First-principles data

compound	symmetry	case	theory	result	experimental value
Cu₂WS₂Se₂	-	free-standing 2D crystal, +1.6% biaxial strain in its plane	DFT (PBE)	mean distance to the nearest neighbour 2.308 Å; height between the outermost atoms 2.683 Å; shortest distance from Se to its first shell of neighbours 2.382 Å; longest distance from Se to its first shell of neighbours 2.477 Å	-
Pb₂NbRuO₆	P4/mmm	-	DFT (PBE)	energy of formation -1.54 eV/atom	-
BaCa₂P₂	Cmc2₁	-	DFT (PBEsol)	energy of formation -1.10 eV/atom	-
Zr₂CSn MAX phase	-	-	DFT (PBEsol)	density of states within about 0.2 eV of the Fermi level 0.403 states/eV per atom	-
NbMoCu6	P-6m2	-	PET-MAD-S 1.6 (machine-learned potential)	elastic constant C11 181.6 GPa; elastic constant C12 211.5 GPa; elastic constant C13 119.9 GPa; elastic constant C33 308.4 GPa; elastic constant C44 65.67 GPa	-
Li₈HfO₆	R-3	+2% uniaxial strain along [0001]	GLLB-SC	hole mass (harmonic mean over directions) 1.735 m_e	-
cubic perovskite BaSnO₃	-	-1% uniaxial strain along [001]	GLLB-SC	calculated band gap 2.98 eV	unstrained BaSnO3 (perovskite, Pm-3m): band gap 3.1 eV
In₃GaO₆	R3	+1% biaxial strain in the (0001) plane	DFT (r2SCAN)	calculated band gap 1.89 eV	-
HfZrRe₂Si₂	P-62m	-	DFT (PBE)	volume 16.0 Å³/atom	-
NbNi₃	Pmmn	-	DFT (PBEsol)	longest distance from Ni to its first shell of neighbours 2.671 Å	-
WC-type NbN	-	-	DFT (PBE)	lattice constant a 2.960 Å; lattice constant c 2.881 Å; density 8.119 g/cm³; mean distance to the nearest neighbour 2.235 Å; shortest distance from Nb to another atom 2.235 Å	a = 2.95 Å (WC type, Nb-rich limit of homogeneity range); NbN (δ, cubic, B1 (rock-salt), Fm-3m): density 8.47 g/cm³ (calculated from X-ray lattice constants)
fluorite-type LaH₂	-	-	PET-OMat-S (machine-learned potential)	energy of formation -0.66 eV/atom	formation enthalpy -201.3 kJ/mol (cubic, 298 K)
Tl3AsS3	R3m	+2.25% shear strain between [0001] and [11-20]	B3LYP	calculated smallest direct gap 1.860 eV	-
CsLiTa₂O₆	Fm-3m	-	DFT (PBEsol)	density 7.629 g/cm³; mean distance to the nearest neighbour 2.178 Å; lattice constant a 8.044 Å; mean distance from the Cs site to its 3 nearest neighbours 2.844 Å	-
GeSi₇	I-42m	-	GFN1-xTB (tight binding)	bulk modulus 82 GPa	-
Li2CaSiO4	P3121	+1.2% uniaxial strain along [0001]	rigid-ion Morse (force field)	energy relative to the unstrained cell 0.614 meV/atom; uniaxial stress, positive in tension 1.503 GPa	-
RbAu₃Se₂	P-3m1	+0.75% uniaxial strain along [0001]	DFT (PBE)	volume 32.2 Å³/atom	unstrained RbAu3Se2 (P-3m1): volume 28.17 Å³/atom (diffraction)
ThPt₂Ge₂	P4/nmm	-1% biaxial strain in the (001) plane	DFT (r2SCAN)	strain normal to the (001) plane 1.280 %	-
NaCuO	I4/mmm	-	CHGNet 0.3.0+D3(BJ) (machine-learned potential)	volume 14.7 Å³/atom	volume 15.27 Å³/atom (diffraction)
InGaNAs	P3m1	-	PET-OMAD-S (machine-learned potential)	energy of formation 0.16 eV/atom	-
WMo₃N₄	P-3m1	-0.75% uniaxial strain along [0001]	DFT (PBE)	density of states within about 0.2 eV of the Fermi level 0.371 states/eV per atom	-
Cs₄CrPtF₁₂	R-3m	-	DFT (PBEsol)	calculated band gap 0.00 eV	-
MoTa2VO8	Cm	+0.5% biaxial strain in the (001) plane	HSEsol	largest spin moment on one atom 1.700 μB	-
MoWS₄	P-6m2	-	PBE+D3(BJ)	volume 17.3 Å³/atom	-